First-principles data

r²SCAN predicts that Rb2NaTlF6 in Fm-3m has a net magnetic moment μ of 0.00 μ_B/atom.

GGA-PBE gives GdRh3Si2 in P6/mmm a maximum local moment m_max of 6.97 μB, a μ_0M_s of 0.84 T, an absolute spin polarisation at the Fermi level of 2 % and a min(E_non-FM) − E_FM of 3 meV per magnetic atom.

r²SCAN predicts that Sr3FeO4Cl in P4/nmm has a ΔE_f of -2.68 eV/atom.

r²SCAN predicts that MnWN2 in Pbcm has a maximum local moment m_max of 3.86 μB, a μ_0M_s of 0.00 T and a min(E_non-FM) − E_FM of -294 meV per magnetic atom.

GGA-PBE gives CeFeAu6 in Fm-3m a net magnetic moment μ of 0.00 μ_B/atom.

G0W0 with spin-orbit coupling predicts that Ca2I2O7 in C2/m has a theoretical band gap of 5.03 eV.

r2SCAN+rVV10 predicts that Rb4I3 in I4/mmm has a net magnetic moment μ of 0.00 μ_B/atom.

r2SCAN+rVV10 predicts that Ag2Cr3(P2S6)S4 in C2 (remark: the magnetic order is undecided) has a net magnetic moment μ of 0.12 μ_B/atom.

PBE linear response predicts that 2H-AgNiO2 in P63/mmc (transition: Curie) has a θ_CW (linear response) of 18 K.

r²SCAN predicts that NiPdPtGe in Fmmm has a net magnetic moment μ of 0.00 μ_B/atom.

r²SCAN predicts that U5N6S4 in I4/mmm (anion: S) has a ΔE_rxn for hydrolytic decomposition yielding H2S of -1.05 eV per H₂O.

r²SCAN predicts that Sr5CaAl2O8F2 in Fmm2 has a calculated density of 4.68 g/cm^3, an energy relative to competing phases of 9 meV atom⁻¹ and a cohesive energy per atom of 5.74 eV/atom.

r²SCAN gives Ni4CuZn3 in P4/mmm a calculated density of 9.02 g/cm^3, a cohesive energy per atom of 3.54 eV/atom and a total density of states (TDOS) at E_F of 0.483 per eV per atom.

r2SCAN+U+rVV10 gives Cs2MnI4 in I-42m (remark: the magnetic order is undecided) a net magnetic moment μ of 0.71 μ_B/atom.

r2SCAN+rVV10 gives Li2MnSnSe4 in Pmn21 a maximum local moment m_max of 4.28 μB, a μ_0M_s of 0.00 T and a min(E_non-FM) − E_FM of -7 meV per magnetic atom.

r²SCAN gives FeNiGe in P-62m a B_0 of 156 GPa.

r²SCAN gives TaReO6 in R-3 a calculated density of 7.25 g/cm^3 and a cohesive energy per atom of 6.31 eV/atom.

r²SCAN gives Rb2O2 in P42/mnm a volume of 26.9 Å³/atom.

r2SCAN+rVV10 predicts that ScPd2Sb in Fm-3m has a ΔE_f of -0.86 eV/atom.

r²SCAN gives KFeO3 in P4mm a net magnetic moment μ of 0.63 μ_B/atom.

r2SCAN+rVV10 predicts that Cs2HgGePo4 in I-42m has a volume of 40.0 Å³/atom.

r2SCAN+rVV10 predicts that SrPb4Te5 in I4/mmm has a calculated density of 7.41 g/cm^3, an energy relative to competing phases of 7 meV atom⁻¹ and a cohesive energy per atom of 3.48 eV/atom.

r2SCAN+U predicts that Sr2MnWO6 in I4/m has a maximum local moment m_max of 4.20 μB, a μ_0M_s of 0.00 T and a min(E_non-FM) − E_FM of -8 meV per magnetic atom. In experiments on Sr2MnWO6 (P21/c), the ordered moment is 4.54 μB (for Mn, 2.4 K, neutron powder diffraction).

GGA-PBE predicts that rock-salt HfN in Fm-3m has a calculated density of 13.60 g/cm^3, a cohesive energy per atom of 7.50 eV/atom and a total density of states (TDOS) at E_F of 0.31 per eV per atom. Experimentally, it has a density of 13.84 g/cm³ (fcc, theoretical density) and a cohesive energy of 7.99 eV per atom (NaCl type).

r2SCAN+U predicts that In2Cr2O7 in I-4 has a maximum local moment m_max of 1.72 μB and a μ_0M_s of 0.39 T.

r²SCAN gives Ba(N3)2 in P21/m a rigidity modulus of 12 GPa and a Young's modulus (Y) of 34 GPa.

r2SCAN+rVV10 gives BiPoF in P3m1 a ΔE_f of -1.16 eV/atom.

r2SCAN+rVV10 gives NiMn2GeO6 in R3 a theoretical band gap of 0.84 eV.

r2SCAN+U predicts that Na2MnO4 in Fddd has a ΔE_f of -1.60 eV/atom. In experiments on Na2MnO4 (phase not stated), the formation enthalpy is -274 kcal/mol.

r2SCAN+D4 gives (C4H4N2)(C2I2) in P-1 a calculated density of 2.73 g/cm^3 and an energy relative to competing phases of 527 meV atom⁻¹.

r²SCAN predicts that Li2Ge2O5 in Ccc2 has a net magnetic moment μ of 0.00 μ_B/atom.

HSE gives K2Pd3S4 in Fmmm a theoretical band gap of 2.01 eV.